Computed values

Crystal  Space group  Case  measured  Functional  Remark  Result
Ru5Si3  Pbam  spin-orbit: if heavy  -  r2SCAN with the coupling to phonons  -  r2SCAN electronic specific heat coefficient γ, including any spin-orbit correction 22.82 mJ/(mol K²)
BiSnTe2  R-3m, no. 166  -  -  r2SCAN, intrinsic part, bands filled at 300 K  -  intrinsic spin Hall conductivity calculated with r²SCAN 174 ħ/e S/cm; r2SCAN spin Hall conductivity with spin polarization parallel to the spin current 32 ħ/e S/cm
Ag2GeMgTe4  I-4, no. 82  -  -  Boltzmann equation in r2SCAN  -  ratio of coherence conductivity κc to total lattice thermal conductivity κL at 300 K (BTE with the r2SCAN functional) 7.63 %; ratio of κL in the most conductive direction to that in the least conductive at 300 K (Boltzmann transport, r²SCAN) 1.01; smallest principal value of the lattice thermal conductivity tensor at 300 K from the Boltzmann transport equation with r²SCAN 1.03 W/(m K); ⟨Γ/ω⟩ (phonon BTE, r2SCAN, 300 K) 3.99 %; average lattice thermal conductivity at 300 K from the Boltzmann transport equation with r2SCAN 1.04 W/(m K)
Al2C2Ca  Pnma, no. 62  -  -  r2SCAN  -  shear elastic modulus 99 GPa; elastic modulus (E) 240 GPa
Ge11S14  Amm2, no. 38  -  -  HSE06  -  computed band-gap energy 1.63 eV
Br5Cs3TeZr  Cmmm, no. 65  -  -  r2SCAN+rVV10  -  net magnetic moment μ 0.00 μB per atom
AsMoTe2  P-3m1, no. 164  -  -  HSE06  -  computed band-gap energy 1.07 eV
Mo3Re3Tc2Zr4  Pm, no. 6  -  -  r2SCAN  -  net magnetic moment μ 0.00 μB per atom
Ga2MoNb4Ti  P-4m2, no. 115  -  -  r2SCAN  the magnetic order is undecided  maximum magnetic moment on an individual atom 0.18 μB; volume magnetization μ0M 0.00 T; magnitude of the spin polarization at the Fermi level 0.00 %; min(E_non-FM) − EFM -2 meV per magnetic atom
Ca6FeN5  C2, no. 5  -  -  r2SCAN  -  ρ 3.06 g/cc; E_hull (compound itself excluded from the hull) 182 meV/atom; cohesive energy (E_coh) 4.20 eV per atom
Br3MnTl  Cmcm, no. 63  -  -  r2SCAN+U+rVV10  -  maximum magnetic moment on an individual atom 4.56 μB; volume magnetization μ0M 0.00 T; min(E_non-FM) − EFM -10 meV per magnetic atom
AuBa3Sn33  R3m, no. 160  -  -  r2SCAN  -  ρ 5.30 g/cc; cohesive energy (E_coh) 3.30 eV per atom; DOS at EF 0.25 per eV per atom
HPSr2  P21/c, no. 14  -  -  r2SCAN+rVV10  -  ρ 3.51 g/cc; E_hull (compound itself excluded from the hull) 7 meV/atom; cohesive energy (E_coh) 3.52 eV per atom
K4Sn2Sb2BrCl  R3m  -  -  HSE06+D3  -  computed smallest direct band-gap energy Eg,dir 1.74 eV; ρ 3.77 g/cc; E_hull (compound itself excluded from the hull) 14 meV/atom
FMoO2  I4/m, no. 87  temperature: 300  -  Boltzmann equation in r2SCAN+U  without scattering by spins  orientation-averaged phonon thermal conductivity at T = 300 K from r²SCAN+U Boltzmann transport calculations 3.70 W/(m K); smallest principal value of the r2SCAN+U lattice thermal conductivity tensor at 300 K 2.62 W/(m K); ratio of the largest to the smallest principal lattice thermal conductivity at 300 K in r2SCAN with a Hubbard U correction 2.2
AcTaO4  P21/c  -  -  HSE06  -  computed band-gap energy 4.97 eV
TmZrPtAgSn2  R3m  -  -  r2SCAN+rVV10  -  shear elastic modulus 57 GPa; elastic modulus (E) 146 GPa
CaO6SiTe  P312, no. 149  -  -  HSE06  -  computed smallest direct band-gap energy Eg,dir 5.74 eV; computed fundamental gap including spin–orbit effects 5.47 eV
FeS2Tl  C2/m, no. 12  -  ordered moment = 1.85 μB (for Fe)  r2SCAN  -  maximum magnetic moment on an individual atom 3.18 μB; volume magnetization μ0M 0.00 T
O47Sn24  Amm2, no. 38  ISPIN = 1  -  r2SCAN  -  cell volume per atom 12.3 Å3/atom
CdMgO12Sn4Sr2  R3, no. 146  -  -  HSE06  -  cell volume per atom 13.3 Å3/atom
Sc7Ti2TaN10  C2/m  (31-4) surface  -  r2SCAN  -  workfunction 2.28 eV
Sc3Ti3Fe5Cu3Sn4Sb2  P3m1  -  -  r2SCAN  -  cell volume per atom 17.2 Å3/atom
Sr4YN3  R-3m  -  -  r2SCAN  -  cell volume per atom 24.9 Å3/atom